1. (11-20) scandium aluminate surface (space group No. 161), 10.1 Å thick: SCAN calculated energy band gap 4.39 eV
2. InGaN2 (space group P3m1), (11-20) surface, 6.7 Å film: HSE06@PBE calculated energy band gap 1.78 eV [measured: In0.5Ga0.5N (alloy, wurtzite, P63mc): band gap = 1.75 eV (film, 295 K, optical absorption)]
3. HfCaO<sub>2</sub>Te (space group No. 107): GGA-PBEsol (remark: doubtful: the gap is so narrow that the bands may be crossed or inverted) calculated energy band gap 0.04 eV
4. (11-20) ordered AlP<sub>0.5</sub>As<sub>0.5</sub> surface (space group No. 160), 6.0 Å thick: GGA-PBE calculated energy band gap 0.36 eV